First-principles data

As measured, Bi (R-3m) at ambient pressure has a volume of 35.07 Å³/atom (78 K, diffraction). At the optB88-vdW level, Bi [P4/nmm] (at 1.5 GPa) shows a volume of 34 Å³/atom. According to GGA-PBEsol, hexagonal NiSe (at 5 GPa) (remark: without LO-TO splitting) has a top optical phonon of 253 cm-1. According to r²SCAN, 2H-WSe$_2$ ([1-100]–[0001] shear strain: +1.5%) (remark: doubtful) has a mean electron mass of 0.45 m_e. At the GGA-PBE level, SnCSi2O8 [Pmmm] shows a hole mass (harmonic mean over directions) of 1.626 m_e.